Simulation summary

CsBaSrO6I [R3, #146] by r2SCAN (remark: doubtful) => V/N 19 Å³ per atom
Ti2Mo2Se5Te3 [P3m1, #156] by vdW-DF3-opt1 => V/N 23 Å³ per atom
CaNiGe [P4/nmm] by PBEsol => V/N 19 Å³ per atom
NbHf5C6 [P-3m1] by r2SCAN => V/N 12 Å³ per atom
rubidium potassium sodium chloride RbK2NaCl4 [P2/m, #10] by rev-vdW-DF2 => V/N 31 Å³ per atom
α-quartz SiO2 [P3221], at 4 GPa by PBEsol => V/N 12 Å³ per atom; vs lab value: SiO2 (P3221) at ambient pressure: volume 12.55 Å³/atom (diffraction)
ordered Mg0.5Cd0.5Ag [Fm-3m, #225] by PBEsol => V/N 18 Å³ per atom; vs lab value: volume 18.29 Å³/atom (diffraction)
K2Ca2PAs [P4mm, #99] by PBEsol => V/N 32 Å³ per atom
TiRh2Al3 [P4/mmm], +0.75% biaxial strain in the (001) plane by MS-PBEl => V/N 14 Å³ per atom
NbTaW4 [Cmmm] by r2SCAN => V/N 16 Å³ per atom
Pb3S2Se [Immm] by MS1 => V/N 28 Å³ per atom
chalcopyrite MgGeP2 by r2SCAN+SOC => V/N 22 Å³ per atom
Ga4PAsSb2 [Pmm2, #25] by r2SCAN => V/N 25 Å³ per atom
Zn6Se2TeS3 [P1] by PET-MAD-S 1.6 (machine-learned potential) => V/N 22 Å³ per atom
MgScTiCSn [Pmmm, #47] by SOGGA => V/N 16 Å³ per atom
Mg3Hf3Cu3ZnIn2 [Imm2] by r2SCAN => V/N 18 Å³ per atom